First-principles data

crystal & symmetry & system & experiment & theory & volume per atom [Å³/atom] \\
\hline
vysotskite (palladium sulfide) & P4$_2$/m & uniaxially strained by +2.4% along [100] & unstrained PdS (P42/m): volume = 17.07 Å³/atom (diffraction) & BEEF-vdW & 18 \\
C$_{18}$H$_{16}$O$_4$S$_2$ & P2$_1$/c & P = 2 GPa & C18H16O4S2 (P21/c) at ambient pressure: volume = 10.39 Å³/atom (293 K, diffraction) & PET-OMAD-S+D3(BJ) (machine-learned potential) & 9 \\
Ag2SnGeSi2P6 & P1 & P1 order with 71% unlike pairs & - & PET-MAD-S 1.6 (machine-learned potential) & 21 \\
Ag2TiF6 & P-31m & - & - & r²SCAN & 14 \\